DFT results

In3Al2N5 in Cm by PBE0@PBE → calculated band gap 2.37 eV [observed: Al0.40In0.60N (alloy, P63mc): optical gap = 2.3 eV (film, 298 K, apparent gap, high residual carrier concentration, optical transmittance)]
α-GeSe in Pnma, sheet, 2 layers by HSE06@PBE → calculated band gap 1.45 eV [observed: GeSe (Pnma): band gap = 1.26 eV (nanostructure, 4 layers, diffuse reflectance)]
zinc-blende GaN in F-43m, (110) surface, 9.6 Å film by PBE0@PBE → calculated band gap 3.31 eV [observed: bulk GaN (zincblende, F-43m): band gap = 3.28 eV]
HfSSe in P2/m, atomically thin sheet, 1 layer by HSE06@PBE → calculated band gap 1.39 eV
NOTa(1 0 0) surface in C2/m, 6.2 Å film by HSE06@PBE → calculated band gap 3.83 eV [observed: bulk NOTa (C2/m): optical gap = 2.15 eV (roughly, at an unstated temperature)]
WMoO4 in Cmmm by revTPSS → calculated band gap 0.00 eV
AgBr2Cl4Cs2In in I4/mmm by HSE06 → calculated band gap 1.77 eV
ordered Hg0.5Zn0.5Se0.5Te0.5 in R3m by HSE03 → calculated band gap 0.36 eV
Pt2Mo-type Ni2V(1 1 0) surface, 10.2 Å film by revPBE → calculated band gap 0.00 eV
ordered Ge0.5Si0.5O2(0 0 1) surface in P2/c, 7.0 Å film by HSE03 → calculated band gap 4.26 eV
ordered Ga0.8Al0.2P in R3m by PBEsol → calculated band gap 1.44 eV
ordered Cd0.75Zn0.25Te(0 1 0) surface in Cm, 9.0 Å film by r²SCAN → calculated band gap 2.25 eV
BeCd4Se2Te3(0 1 0) surface in Cm, 6.5 Å film by HSE06@PBE → calculated band gap 2.34 eV
hexagonal molybdenum phosphide(11-20) surface, 11.3 Å film by LDA → calculated band gap 0.00 eV [observed: bulk MoP (P-6m2): band gap = 0 eV (a metal, no gap)]
ordered Sn0.5Ge0.5S0.5Se0.5 in Pmc21, atomically thin sheet, 2 layers by HSE06@PBE → calculated band gap 1.34 eV
ordered Cd0.5Zn0.5S0.5Se0.5 in P3m1 by PBE0@PBE → calculated band gap 2.93 eV [observed: Cd0.5Zn0.5S0.5Se0.5 (wurtzite, P63mc): band gap = 2.45 eV (film, 300 K, optical transmission)]
chalcopyrite beryllium silicon nitride by HSE06 → calculated band gap 4.84 eV
CaTe4Y2 in P2/m by r²SCAN → calculated band gap 0.97 eV
Ba4Hf2O12PbZr in I4/mmm by r²SCAN → calculated band gap 3.03 eV
orthorhombic nickel germanide(1 0 0) surface, 10.5 Å film by r²SCAN → calculated band gap 0.00 eV
CaF4Hg(1 0 0) surface in Cmmm, 10.9 Å film by PBE+D3 → calculated band gap 1.99 eV
lead, thin film exposing the (0001) face, about 15 Å thick, with Cd for the outermost Pb by PW91 → calculated band gap 0.00 eV
rhombohedral lanthanum aluminate in R-3c by HSE06 → calculated band gap 5.55 eV [observed: band gap = 5.6 eV (single crystal, optical measurement)]
wurtzite ZnO in P63mc, (10-10) surface, 11.2 Å film by PBE+D3+U → calculated band gap 1.44 eV [observed: bulk ZnO (P63mc): band gap = 3.2 eV (300 K)]